Computed values

| Crystal | Space group | Method | Remark | Volume [Å^3/atom] | experimental value |
|---|---|---|---|---|---|
| monoclinic HfZrS$_4$ | C2/m, no. 12 | PET-OMAD-S+D3(BJ) (machine-learned potential) | - | 20.3 | - |
| rhombohedral AlIn$_2$GaO$_6$ | R3, no. 146 | MACE-MPA-0 (machine-learned potential) | - | 11.0 | - |
| cubic Fe | Fm$\bar{3}$m, no. 225 | PBEsol | doubtful | 9.9 | volume 11.58 Å³/atom (diffraction) |
| tetragonal CoRuCu$_2$Al$_8$ | I4/mmm, no. 139 | PET-OMat-S (machine-learned potential) | - | 16.2 | - |
| Cd8S4Se3Te | Pm | Stillinger-Weber (force field) | - | 26.9 | - |
| triclinic ScGaAl$_6$N$_8$ | P1, no. 1 | PBEsol | - | 11.0 | - |
| monoclinic La$_2$YAlO$_6$ | P2$_1$, no. 4 | SevenNet-0 (machine-learned potential) | - | 15.2 | - |
| Ba2SrTi3O9 | Cmmm | r2SCAN | - | 12.5 | - |
| hexagonal TaP | P$\bar{6}$m2, no. 187 | PBEsol | - | 15.5 | - |
| monoclinic CsGeBrCl$_2$ | Cm, no. 8 | PBE | - | 35.2 | - |
| rhombohedral LaYGa$_2$O$_6$ | R32, no. 155 | SevenNet-l3i5 (machine-learned potential) | - | 11.8 | - |
| MnCoNi6 | P4/mmm | PBEsol | - | 10.6 | - |
| trigonal Ga$_2$AlP$_2$As | P3m1, no. 156 | PBEsol | - | 21.0 | - |
| rhombohedral Sb$_2$SeTe$_2$ | R3m, no. 160 | PBE+D3(BJ) | - | 29.5 | Sb2SeTe2 (R-3m): volume 30.32 Å³/atom (302 K, diffraction) |
| monoclinic Bi$_2$InSbTe$_6$ | Cm, no. 8 | PET-OMat-S+D3(BJ) (machine-learned potential) | - | 32.4 | - |
| TiO2 | P42/nmc | PET-MAD-S 1.6 (machine-learned potential) | - | 9.9 | TiO2 (P42/mnm): volume 10.39 Å³/atom (300 K, diffraction) |
| monoclinic In$_4$Se$_3$S | Cm, no. 8 | PET-OMAD-S+D3(BJ) (machine-learned potential) | - | 26.7 | - |
| tetragonal Cd$_3$SSe$_2$ | I$\bar{4}$m2, no. 119 | PBE | - | 28.5 | - |
| tetragonal Zr$_2$Zn | I4/mmm, no. 139 | PBE | - | 20.5 | - |
| W | Im-3m | PBEsol | - | 15.7 | volume 15.85 Å³/atom (diffraction) |
| triclinic Y$_2$Ga$_2$AlInN$_6$ | P1, no. 1 | r2SCAN+D3(BJ)-ATM | - | 13.6 | - |
| tetragonal In$_2$BPAs$_2$ | I$\bar{4}$m2, no. 119 | PBE | - | 22.7 | - |
| rhombohedral CdZrS$_3$ | R$\bar{3}$c, no. 167 | PBE | - | 22.7 | - |
| NiCu | P4/nmm | EAM (force field) | - | 11.5 | - |
| rhombohedral SnSi$_2$Ge | R3m, no. 160 | GFN1-xTB (tight binding) | - | 25.1 | - |
| NaLiTa2O6 | R3 | PBE | - | 11.7 | - |
| trigonal In$_3$NAs$_2$ | P3m1, no. 156 | MACE-MPA-0 (machine-learned potential) | - | 24.7 | - |
| monoclinic Sc$_2$TiSiO$_7$ | Cm, no. 8 | LDA | - | 11.8 | - |
| CrFeNi4S8 | F-43m | SevenNet-l3i5 (machine-learned potential) | - | 15.3 | - |
| monoclinic SiGe$_5$N$_8$ | Pm, no. 6 | PBE | - | 12.4 | - |
| triclinic GeSiSO$_3$ | P1, no. 1 | r2SCAN | - | 17.2 | - |
| Al4GeO8 | C2/m | rigid-ion Morse (force field) | - | 9.6 | - |